First-principles data

α-Bi2O2(SeO3) in Aem2, orthorhombic
functional: r²SCAN+rVV10
V/N: 16 Å³/atom
observed: volume 15.91 Å³/atom (293 K, diffraction)

SiSeS in C2/m, monoclinic
functional: r²SCAN+rVV10
V/N: 26 Å³/atom

Ca2Ir2B in Immm, orthorhombic
functional: DFT-r2SCAN
V/N: 18 Å³/atom

Fe0.25Ni0.75Si in P213, cubic, random mixed crystal
functional: DFT-r2SCAN
V/N: 11 Å³/atom